ruthenium nickel germanide (RuNiGe$_2$) in P2$_1$
functional: PBE
V/N: 13.8 Å3/atom

beta-platinous iodide in P2$_1$/c
functional: PET-OMAD-S (machine-learned potential)
V/N: 31.5 Å3/atom

CaCo2O4 in Cmcm
functional: PET-OMat-S (machine-learned potential)
V/N: 10.7 Å3/atom

wurtzite gallium monophosphide in P6$_3$mc
functional: PBE
V/N: 20.8 Å3/atom
expt.: GaP (F-43m): volume = 20.24 Å³/atom (diffraction)